We ran HISS on BiGeTe2 [R-3m] and found that its calculated band gap is 0.00 eV.

When LaBa3O4 [C2/m] is calculated with HSE06 hybrid DFT, the volume is 19.8 Å³/atom.

Experimentally, unstrained AlCu2Mn (Fm-3m) has an ordered moment of 3.7 μB (for Mn, 77 K, neutron diffraction). When AlCu2Mn [Fm-3m] (at the lattice parameters of MnNi2Al) is calculated with DFT (PBEsol), the density of states within about 0.2 eV of the Fermi energy is 0.353 states/eV per atom, the mean carrier speed at the Fermi energy is 6.997 10⁵ m/s, the spin polarization P close to the Fermi level is -5.51 % and the largest local spin magnetic moment μ_spin is 3.169 μB.

We ran DFT (PBEsol) on Sn2NaAgI6 [R3] and found that its θ_D from the mean sound velocity is 106.1 K.

We ran HSE06 hybrid DFT on Nb4B2SnTe [P-6m2] and found that its density of states within about 0.2 eV of the Fermi energy is 0.319 states/eV per atom.

When Hg5MgSSe5 [Cm] is calculated with DFT-LDA, the density of states within about 0.4 eV of the Fermi energy is 0.107 states/eV per atom.

When IrPbRbH6 [P3m1] (at the lattice parameters of KPbIrH6) is calculated with DFT (PBEsol), the min. optical phonon freq. at Γ (imag. as negative) is 56.25 cm⁻¹, the mean clamped-ion dielectric constant is 5.830, the static refractive index n(0) averaged over directions is 2.415 and the signed birefringence (n_ε − n_ω) is -0.529.

When Be3Mg2STe4 [R3m] is calculated with DFT (PBEsol), the average electron effective mass is 0.28 m_e.